PBE gives the (11-20) ordered In0.4Al0.6P0.4As0.6 surface (R3m) (8.2 Å slab) an electron affinity of 4.02 eV.
Experimentally, GaSe (P63mc) has a band gap of 3.5 eV (film, 1 layer, 77 K, scanning tunnelling spectroscopy). PBE+D3(BJ) predicts that a sheet of δ-GaSe (P63mc) (thickness 1 layer) has a computed bandgap energy of 2.03 eV.
MACE-MPA-0 (machine-learned potential) predicts that a neutral Sr vacancy in SrHfCu2Sb4 (P4mm) (32-atom cell, from the pure elements) has a formation energy of 2.69 eV.
PBE gives SrZn3Cu2 (P6/mmm) (remark: doubtful: it includes the strain energy of another functional's geometry) a ΔEf of -0.16 eV atom⁻¹.
LAK gives In substituting for Sn in SnGeTe2 (Cm) (1 in 9) (remark: doubtful: it includes the strain energy of another functional's geometry) a substitutional energy of -0.06 eV.
PBEsol predicts that Rh3Te4 (C2/m) has a unit-cell edge length a of 12.68 Å, a b-axis length of 3.996 Å, a unit-cell edge length c of 6.812 Å, a mass density of 9.070 g/cm³, an average nearest-neighbor distance of 2.628 Å and an interaxial angle β in the conventional cell of 119.7 °.
PBE predicts that MnCu (R-3m) (remark: not the ground state) has a unit-cell edge length a of 2.570 Å, a unit-cell edge length c of 12.90 Å, a mass density of 7.999 g/cm³, an average nearest-neighbor distance of 2.570 Å and a smallest interatomic separation of 2.570 Å.
PET-OMAD-S (machine-learned potential) gives ScTiCN (R3m) an elastic constant C44 of 172.5 GPa.
PBEsol predicts that a neutral W vacancy in HfWC (P3m1) (27-atom cell, from the pure elements) has a formation energy of 4.29 eV.
PBEsol predicts that the (110) surface of L10 NiFe (P4/mmm) (7.0 Å film) has a magnetic moment per atom of 1.65 μ_B/atom.
PET-OMAD-S+D3(BJ) (machine-learned potential) gives Zn6Ga2AlBN8 (P1) an isotropic shear modulus μ (Hill approximation) of 30.14 GPa, a modulus of elasticity (Hill average) of 82.46 GPa, a frequency of the highest optical mode at Γ in the computed cell of 850.6 cm⁻¹, a mixing enthalpy with respect to Cc Zn3GaAlN4 and Cc Zn3GaBN4 of -2.324 meV atom⁻¹, an isotropic Poisson ratio (VRH) of 0.368 and a polycrystalline longitudinal elastic wave velocity vl of 5.443 km/s.
MACE-MPA-0 (machine-learned potential) predicts that a neutral W-on-Si antisite (WSi) (site 3 of 4) in ordered W0.75Mo0.25Si2 (P2/m) (24-atom supercell, elemental reference states) has a formation energy of 2.95 eV.
PW91 gives the (10-10) wurtzite InSb surface (8.0 Å slab) (remark: doubtful: it includes the strain energy of another functional's geometry) a surface formation energy of 0.33 J m-2.
As measured, AlAs (F-43m) has an electron affinity of 3.5 eV (approximate value). HSE06 gives the (110) B3 AlAs surface (4.0 Å slab) an electron affinity of 3.43 eV.
PBE predicts that VTaC2 (P4/mmm) has a B0 of 308 GPa.
PBEsol predicts that a neutral As vacancy (VAs) (next to 1 Ga and 3 In) in ordered In0.75Ga0.25As (Amm2) (32-atom supercell) has an average outward relaxation of the first-neighbor shell around the defect of -0.174 Å and a largest atomic shift in the host crystal of 0.798 Å.